Zn12GaAl3Sb8Te10 (space group P1) by DFT (r2SCAN) -> shear elastic modulus 25 GPa, tensile modulus 64 GPa
Li2AuPO4 (space group Pmn2_1) by hybrid DFT (HSE06) -> computed bandgap energy 3.68 eV
Bi2Sn2Se5 (space group P-3m1) by hybrid DFT (HSE06) -> computed minimum vertical gap between the valence and conduction bands 0.72 eV
Cu5NiGa2S8 (space group P-42m) by DFT (r2SCAN) (remark: the magnetic order is undecided) -> net spin moment 0.08 μB/atom
LiY2O3 (space group Immm) by DFT (r2SCAN) -> heat of formation -3.12 eV/atom
CsYZnS3 (space group Cmcm) by r2SCAN+rVV10 -> heat of formation -1.80 eV/atom
Nd6WO12 (space group R-3) by hybrid DFT (HSE06) (remark: 4f levels left out) -> computed bandgap energy 4.40 eV
theta-copper dialuminide (space group I4/mcm) by DFT (LDA) -> bulk modulus B 116 GPa; vs measured: bulk modulus 117 GPa (powder, equation of state fit)